DFT results

When CoIn4Mn3 in P4/mmm (with the lattice vectors of Mn3CoSn4) is calculated with PBEsol+DMFT, the largest lasting moment of a d shell in the paramagnet is 3.393 μB and the largest instantaneous moment of a d shell is 3.560 μB.
We ran BEEF-vdW on CoNi2Pd in P4/mmm (+2% biaxial strain in the (001) plane) and found that its orbital moment of the most magnetic element is 0.091 μB, its energy relative to the unstrained cell is 5.075 meV/atom and its mean in-plane stress, positive in tension is 3.194 GPa.
When PbSe2 in Pbcn is calculated with SevenNet-0 (machine-learned potential) (remark: doubtful), the formation energy is -0.33 eV/atom.
We ran optB88-vdW on CPb4Si7 in Pm (remark: doubtful: it includes the strain energy of another functional's geometry) and found that its formation energy is 0.39 eV/atom.
We ran LDA on Hf2S2Se4W in Cm and found that its density of states within about 0.2 eV of the Fermi level is 0.504 states/eV per atom.
We ran PBEsol on LiHTe in Pmc21 (+2.25% biaxial strain in the (100) plane, other dimensions held) (remark: doubtful) and found that its mean electron effective mass is 0.50 m_e.
When BiLi3O4 in I-42m is calculated with PET-OMat-S (machine-learned potential), the volume is 12.5 Å³/atom.
We ran PBEsol on In3Al2AsSb4 in Imm2 and found that its volume is 31.0 Å³/atom.
When Cr2LaSi2 in I4/mmm (-1.6% [110] uniaxial strain) is calculated with BEEF-vdW, the density of states within about 0.2 eV of the Fermi level is 0.506 states/eV per atom and the largest spin moment on one atom is 2.238 μB.
We ran HSE06 on NiPV6 in P3 (remark: doubtful: it includes the strain energy of another functional's geometry) and found that its formation energy is -0.43 eV/atom.
We ran HSE12s on C6H8N2O2 in P21/c (at 2 GPa) and found that its calculated smallest direct gap is 3.271 eV.
When Ni2CuSe6 in C2/m (+2% uniaxial strain along [010]) is calculated with PBEsol (remark: doubtful: the k-mesh, or the interpolation on it, may be too coarse), the lattice constant a is 11.19 Å, the lattice constant c is 7.729 Å, the density is 6.923 g/cm³, the mean distance to the nearest neighbour is 2.382 Å, the shortest distance from Cu to its first shell of neighbours is 2.463 Å and the longest distance from Cu to its first shell of neighbours is 2.480 Å.
We ran PBEsol on double perovskite Ba2O6SbY (+4.5% [110]/[001] shear strain) and found that its mean electron effective mass is 0.41 m_e.
When C7H5F2NO in P21 (P = 6 GPa) is calculated with r²SCAN+D3(BJ), the volume is 7.9 Å³/atom. Measurements on C7H5F2NO (P21) at ambient pressure find a volume of 10.34 Å³/atom (123 K, diffraction).
We ran HISS on As3Ca7O2 in I4/mmm and found that its lowest optical phonon at the zone centre (negative if imaginary) is 69.87 cm⁻¹.
We ran PBEsol on CdFeGa5 in Ama2 and found that its volume is 15.8 Å³/atom.
When C6FeMnN6Rb2 in Fm-3m (+0.5% [111] uniaxial strain) is calculated with HSE06 (remark: doubtful), the calculated band gap is 2.41 eV.
We ran HSE06 on AlB2-type TiB2 in P6/mmm (remark: doubtful: it includes the strain energy of another functional's geometry) and found that its formation energy is -1.16 eV/atom. When it is measured, the formation enthalpy is -314.9 kJ/mol (298 K, phase equilibria).
We ran HSE06 on Cd3HgS2Se2 in R3m (+1.6% biaxial strain in the (11-20) plane) and found that its calculated band gap is 1.05 eV.
When KO3Ru in R-3 is calculated with OFR2 (remark: doubtful: it includes the strain energy of another functional's geometry), the formation energy is -1.33 eV/atom.
We ran PBEsol on S4Sn3Te4Zr in C2 and found that its volume is 27.2 Å³/atom.
When La2CuN3 in Immm is calculated with r2SCAN (remark: doubtful), the spin polarisation near the Fermi level is -50.66 %.
We ran r2SCAN on Cu4Al2InBS8 in C2 (+0.5% biaxial strain in the (001) plane) and found that its hole mass (harmonic mean over directions) is 0.932 m_e, its energy relative to the unstrained cell is 0.372 meV/atom and its mean in-plane stress, positive in tension is 0.815 GPa.
We ran PBEsol on Ni4Pt7 in P-1 (+2% biaxial strain in (010), no Poisson relaxation) and found that its mean distance to the nearest neighbour is 2.670 Å, its shortest distance from Pt to its first shell of neighbours is 2.651 Å and its longest distance from Pt to its first shell of neighbours is 2.783 Å.
We ran r2SCAN on Sn3Si13 in R3m and found that its calculated smallest direct gap is 0.521 eV.
When Pb5Se7 in C2/m is calculated with PET-OMat-S (machine-learned potential), the shear modulus (Hill average) is 7.87 GPa, the Young's modulus (Hill average) is 21.72 GPa, the Poisson's ratio (Hill average) is 0.381, the longitudinal speed of sound in a polycrystal is 2.360 km/s, the transverse speed of sound in a polycrystal is 1.036 km/s and the elastic Debye temperature is 112.1 K.
When β-FeSi2 (-3% biaxial strain in (010), no Poisson relaxation) is calculated with HSE06, the calculated band gap is 1.78 eV. Experimentally, unstrained FeSi2 (beta (orthorhombic), Cmce) has a band gap of 0.81 eV (single crystal, 70 K, optical transmission).
When MgLaNi2Al2 in P-3m1 (on the lattice of MgLaNi2Ga2) is calculated with LAK, the density of states within about 0.2 eV of the Fermi level is 0.588 states/eV per atom.
We ran rVV10 on C22I14 in C2/m and found that its formation energy is 0.26 eV/atom.
We ran HSE06+D3 on S3Zr in Cmcm (P = 4.5 GPa) and found that its calculated band gap is 1.58 eV. Experimentally, S3Zr (monoclinic, P21/m) at ambient pressure has an optical gap of 2.17 eV (single crystal, optical transmission).
We ran PET-OMat-S (machine-learned potential) on Ag2Ta in Immm and found that its volume is 17.5 Å³/atom.
When Co7Pd2Y3 in R-3m is calculated with SevenNet-0 (machine-learned potential), the bulk modulus is 117 GPa.